monoclinic CuSe6Ta2 (C2/m) was studied in r2SCAN+rVV10, where its Cu 3d orbital occupancy per atom equals 9.5, its copper 3d band centre (filled states only, Fermi level at zero) equals -3.55 eV, its Ta 5d orbital occupancy per atom equals 3.8, its Se 4p orbital occupancy per atom equals 4.4 and its selenium 4p band centre (filled states only, Fermi level at zero) equals -3.38 eV. trigonal F6LiRbRh (P312) was studied in r2SCAN, where its effective mass of electrons equals 18.00 m0. Within r2SCAN+rVV10, monoclinic Br7ISc3 (Cm) is found to have a shortest Sc–Br distance of 2.65 Å and a shortest Sc–I distance of 2.91 Å. Within r2SCAN, hcp elemental erbium is found to have an imaginary dielectric function ε2 (interband only) at 3 eV of 13 and an imaginary dielectric function ε2 (interband only) at 5 eV of 3.2. Within r2SCAN+rVV10, Ruddlesden–Popper Cl2Cs2I2Sn (I4/mmm) is found to have a Vzz at the I nucleus of 18.4 ×10²¹ V/m², an electric field gradient asymmetry η at the iodine nucleus of 0.00, an I quadrupolar coupling constant CQ (absolute value) of 306 MHz, a highest nuclear quadrupole resonance frequency of iodine of 91.8 MHz, a Vzz at the Cl nucleus of 10.0 ×10²¹ V/m² and an electric field gradient asymmetry η at the chlorine nucleus of 0.18. monoclinic BiCsGeO4 (P21/m) was studied in r2SCAN with spin–orbit coupling, where its spin-splitting energy ΔE (VB) equals 0.00 meV, its coefficient α of the SOC-induced valence-band spin splitting equals 0.00 eV Å, its SOC-induced conduction-band spin splitting equals 0.00 meV and its coefficient α of the linear-in-k spin splitting in the conduction band equals 0.00 eV Å. Within r2SCAN, RbLi2P (Pmmn) is found to have a volume of 23 Å³ per atom. triclinic BiIn3Sn3 (P-1) was studied in r2SCAN, where its Sn 5p orbital occupancy per atom equals 2.4, its tin 5p band centre (filled states only, Fermi level at zero) equals -2.86 eV, its Bi 6s orbital occupancy per atom equals 1.8, its bismuth 6s band centre (filled states only, Fermi level at zero) equals -10.85 eV, its Bi 6p orbital occupancy per atom equals 3.1 and its bismuth 6p band centre (filled states only, Fermi level at zero) equals -2.88 eV. Na2BrCl (R-3m) was studied in HSE06, where its theoretical smallest direct gap equals 5.53 eV, its theoretical electronic band gap Eg with SOC included equals 5.35 eV and its theoretical minimum vertical band gap in the presence of SOC equals 5.35 eV. Measurements on CsNdCdTe3 (Cmcm) find a volume of 38.20 Å³/atom (293 K, diffraction). Within r2SCAN+rVV10, CsNdCdTe3 (Cmcm) is found to have a volume of 38 Å³ per atom. Within r2SCAN, tetragonal GaIr4Zn3 (I4/mmm) is found to have an iridium 5d density of states at the Fermi energy per eV per iridium atom of 0.52, a zinc 3d density of states at the Fermi energy per eV per zinc atom of 0.028, a gallium 4s density of states at the Fermi energy per eV per gallium atom of 0.035 and a gallium 4p density of states at the Fermi energy per eV per gallium atom of 0.17. The 121Sb nuclear gamma resonance (NGR) spectrum of tetragonal MnSb5Ti10 (I422) was studied in r2SCAN, where its ⟨δ⟩ relative to InSb equals 2.34 mm/s.